DFT results

PBE0@PBE run on Al3SbAs2O12 (C2, #5) finished: calculated minimum direct band gap = 5.832 eV
HSE06@PBE run on boron nitride (Fmm2, #42), -1.2% (010) biaxial strain finished: calculated minimum direct band gap = 6.013 eV; vs experimental value: BN (hexagonal (layered), P63/mmc): smallest direct gap = 6.42 eV (film, 300 K, photocurrent excitation spectroscopy)
GFN1-xTB (tight binding) run on GeSi2 (Cm, #8), +1.5% strain along the [001] axis, no transverse cell relaxation finished: calculated minimum direct band gap = 0.488 eV
PBEsol+D3 run on tin magnesium oxide (Sn5MgO6) (P4mm, #99) finished: calculated minimum direct band gap = 1.332 eV
LDA run on Ga4Al2P3Sb3 (Pmm2, #25) finished: calculated minimum direct band gap = 0.250 eV
PBEsol run on CsKSiF6 (F-43m, #216), uniaxially strained by +1.5% along [110] finished: calculated minimum direct band gap = 7.129 eV
PW91 run on AlB5N6 (Cm, #8) finished: calculated minimum direct band gap = 5.682 eV
PBE0 run on ScYO3 (P3m1) finished: calculated minimum direct band gap = 6.551 eV
WC run on GeSiO4 (P63), at 3 GPa finished: calculated minimum direct band gap = 4.408 eV
WC run on zinc-blende GaN (F-43m) finished: calculated minimum direct band gap = 1.721 eV; vs experimental value: band gap = 3.3 eV (cubic)
r²SCAN run on lanthanum niobium oxide (La3NbO7) (Cmcm, #63), uniaxially strained by -2.4% along [100] finished: calculated minimum direct band gap = 3.469 eV
PBE+D3(BJ) run on SbAsF6 (Pm, #6), applied [100]–[010] shear of +1.8% finished: calculated minimum direct band gap = 5.057 eV
PBE+D3(BJ) run on sulfur (P3221, #154), P = 1.5 GPa finished: calculated minimum direct band gap = 1.964 eV
GW (G0W0@PBE) run on AlBNP (P3m1, #156) finished: calculated minimum direct band gap = 2.337 eV
HSE06@PBE run on alpha-silicon nitride (P31c, #159) finished: calculated minimum direct band gap = 6.165 eV; vs experimental value: optical gap = 5.6 eV (powder, diffuse reflectance edge)
GW (G0W0@PBE) run on fluorite magnesium fluoride finished: calculated minimum direct band gap = 10.61 eV; vs experimental value: MgF2 (P42/mnm): band gap = 12.2 eV